DFT results

- Sc2Te3 (R-3m, no. 166): r2SCAN+rVV10 (remark: doubtful: it includes the strain energy of another functional's geometry) formation energy -1.4 eV per atom
- ZrSe2 (P21/c): r2SCAN+D3(BJ) volume 23 Å³ per atom
- GaAs, +1.5% uniaxial strain parallel to [110]: GGA-PBE density 5.018 g/cm³, mean distance to the nearest neighbour 2.489 Å, shortest distance from As to its first shell of neighbours 2.489 Å, longest distance from As to its first shell of neighbours 2.503 Å, mean transverse strain -0.319 % [expt.: unstrained GaAs (cubic, F-43m): density 5307 kg/m³ (single crystal)]
- CrMoO6, freestanding sheet: GGA-PBEsol hole mass (harmonic mean over directions) 1.171 m_e
- forsterite (Mg2SiO4), -0.75% uniaxial strain parallel to [100]: r²SCAN volume 10 Å³ per atom [expt.: unstrained Mg2SiO4 (Pnma): volume 10.37 Å³/atom (diffraction)]
- Cu3HgC (Pm-3m, no. 221), -1.2% (001) biaxial strain: GGA-PBE lowest optical phonon at the zone centre (negative if imaginary) 85.91 cm⁻¹
- ordered Hf0.5Ti0.5O2 (P-4m2, no. 115), pressure: 9 GPa: LDA calculated band gap 2.3 eV [expt.: Hf0.5Ti0.5O2 (orthorhombic, Pbcn): optical gap 3.42 eV (nanostructure, nanocrystalline sputtered film, allowed indirect transition, optical transmission)]
- Sr2ZrPbO6 (Fm-3m, no. 225): MACE-MPA-0 (machine-learned potential) bulk modulus 138 GPa
- ZrAg (R-3m, no. 166): GGA-PBEsol volume 19 Å³ per atom [expt.: ZrAg (P4/nmm): volume 19.85 Å³/atom (diffraction)]
- Li2MnTa3O8 (R3m), +2% uniaxial strain along [0001]: GGA-PBEsol density of states within about 0.4 eV of the Fermi level 0.282 states/eV per atom, spin polarisation near the Fermi level 6.35 %, largest spin moment on one atom 4.155 μB, energy relative to the unstrained cell 1.444 meV/atom, uniaxial stress, positive in tension 2.401 GPa
- ordered Ga0.75Al0.25N (Pm, no. 6), pressure: 15 GPa: HSE06@PBE calculated smallest direct gap 4.319 eV [expt.: Ga0.75Al0.25N (alloy, P63mc): band gap 3.95 eV (film, 106 nm, 300 K, spectroscopic ellipsometry)]
- ordered ZrSi0.5Ge0.5 (Pmmm, no. 47), lattice parameters set to Ti2SiGe values: GGA-PBEsol (remark: doubtful) density of states at the Fermi level 0.355 states/eV per atom
- tetragonal CsO2, -2.4% (001) biaxial strain: r²SCAN (remark: without LO-TO splitting) highest zone-center phonon frequency 1191 cm⁻¹ [expt.: unstrained CsO2 (I4/mmm): highest zone-centre phonon 1134 cm⁻¹ (powder, 295 K, Raman)]
- Rb2DyCuCl6 (Fm-3m): GGA-PBEsol lattice constant a 10.17 Å, density 3.853 g/cm³, mean distance to the nearest neighbour 2.706 Å
- B2 CoHf: LAK (remark: not the ground state) volume 17 Å³ per atom [expt.: volume 15.84 Å³/atom (diffraction)]
- InAlS3 (C2/m): HSE06@PBE calculated band gap 2.1 eV